Calculated properties

Compound  Symmetry  System  Functional  Remark  Result  experimental value
(010)-oriented Tl3SeF surface  P21/m  8.4-Å-thick slab  HSE06  doubtful: it includes the strain energy of another functional's geometry  surface energy per unit area 0.1 J/m2  -
Ba2SrCl6  Immm  -  PBEsol  -  lowest Γ-point phonon frequency excluding acoustic modes (imaginary reported as negative) 60.26 cm-1  -
(001)-oriented Sc3BiTe2 surface  Immm  12.4-Å-thick slab  PBEsol  -  theoretical E_gap 0.0 eV  -
gallium tantalate (GaTaO4)  C2/m  (110)-oriented surface, 3.6-Å-thick slab  HSE06  -  theoretical E_gap 5.3 eV  bulk GaTaO4 (P2/c): band gap = 4.61 eV (powder, diffuse reflectance)
La3B2N4  Immm  -  SevenNet-0 (machine-learned potential)  -  formation enthalpy -1.4 eV atom⁻¹  -
In2Al3P2As3  Cm  Sn dopant on an Al site (next to 1 As and 3 P), 1 in every 15 substituted  r²SCAN  -  ΔE_sub 2.1 eV  -
Co3Pt3Ni  R3m  -  PBEsol+DMFT  -  max. long-lived d moment (PM state) 1.344 μ_B; largest instantaneous d-shell moment m_inst 1.806 μ_B; mass enhancement m*/m 2.683  -
Nb5SnGe2  Fmmm  vanadium dopant on a Nb site (site 2 of 3), 1 in every 20 substituted  PBEsol  -  density of states within about 0.4 eV of the Fermi energy 0.482 states/eV per atom  -
silver zinc phosphate (AgZnPO4)  I-4  Sn dopant on a P site, 1 in every 5 substituted  PBEsol  -  total magnetic moment per cell 1 μ_B; largest local magnetic moment (spin contribution) 0.123 μ_B  -
(010)-oriented La2PdNiCu surface  P21/m  8.3-Å-thick slab  SOGGA  -  vacuum work function 2.9 eV  -
Nb4WAl  C2/m  -  PBEsol  -  density of states within about 0.4 eV of the Fermi energy 0.954 states/eV per atom  -
RuCuAl  F-43m  Fe dopant on a Ru site, 1 in every 8 substituted  AM05  doubtful: the moment doesn't fit the electron count, so bands are partly filled on this k-mesh  total magnetic moment per cell 2.445 μ_B; largest local magnetic moment (spin contribution) 2.592 μ_B  -